PBEsol run on Cd3HgZnSe5 [Cm] finished: Debye temperature from elastic constants = 186.3 K
rev-vdW-DF2 run on AsN (arsenic nitride) [Cmc2_1] finished: Debye temperature from elastic constants = 345.4 K
PBEsol run on AgAu3O2 [R-3m] finished: Debye temperature from elastic constants = 122.0 K
SevenNet-l3i5 (machine-learned potential) run on Sr2ZrHfO6 [P4mm] finished: Debye temperature from elastic constants = 445.3 K
PET-OMat-S (machine-learned potential) run on AgTlSe2 [R3m] finished: Debye temperature from elastic constants = 136.5 K
PBEsol run on YAl4N5 [I4/m] finished: Debye temperature from elastic constants = 876.4 K
PET-OMat-S (machine-learned potential) run on GaAlNP [Pm] finished: Debye temperature from elastic constants = 513.8 K
LDA run on Ga3Al3PAs5 [P3m1], on the lattice of In3Al3PAs5 finished: Debye temperature from elastic constants = 358.4 K
r2SCAN run on TaMoC2 [P4/mmm], on the lattice of ZrTaC2 finished: Debye temperature from elastic constants = 543.9 K
PET-MAD-S 1.6 (machine-learned potential) run on In3GaN2As2 [Pmm2] finished: Debye temperature from elastic constants = 303.4 K
PBE+D3(BJ) run on InGaNAs [I2_12_12_1] finished: Debye temperature from elastic constants = 316.3 K
PET-OMat-S (machine-learned potential) run on InTe (indium monotelluride) [P6_3/mmc] finished: Debye temperature from elastic constants = 171.7 K; vs measured: InTe (I4/mcm): Debye temperature = 169 K (single crystal, calorimetric, T^3 term of the specific heat)
PBEsol run on Sc2InAlN4 [P4/mmm] finished: Debye temperature from elastic constants = 749.3 K
PBE run on GeS (germanium monosulfide) [R3m] finished: Debye temperature from elastic constants = 308.9 K
PET-OMAD-S (machine-learned potential) run on α-ditungsten carbide [P-3m1] finished: Debye temperature from elastic constants = 374.9 K; vs measured: W2C (phase not stated): Debye temperature = 330 K
PBE run on TaVN2 [Imm2] finished: Debye temperature from elastic constants = 711.6 K
PET-OMat-S (machine-learned potential) run on Ga3PAsSb [Imm2] finished: Debye temperature from elastic constants = 303.9 K
r2SCAN run on tetragonal zirconium dihydride finished: Debye temperature from elastic constants = 354.6 K
MACE-MPA-0 (machine-learned potential) run on In3PAsSb [Cm] finished: Debye temperature from elastic constants = 209.7 K
PBE run on B2 FeRh [Pm-3m] finished: Debye temperature from elastic constants = 401.1 K
r2SCAN run on Pb4SSe2Te [Pmmm] finished: Debye temperature from elastic constants = 202.8 K
PBE run on IrPtAgAl [P4mm] finished: Debye temperature from elastic constants = 265.4 K
r²SCAN+rVV10 run on PbWSe4 [I4_1/a] finished: Debye temperature from elastic constants = 118.5 K
PET-OMAD-S (machine-learned potential) run on SnGeSiN4 [Pm] finished: Debye temperature from elastic constants = 469.5 K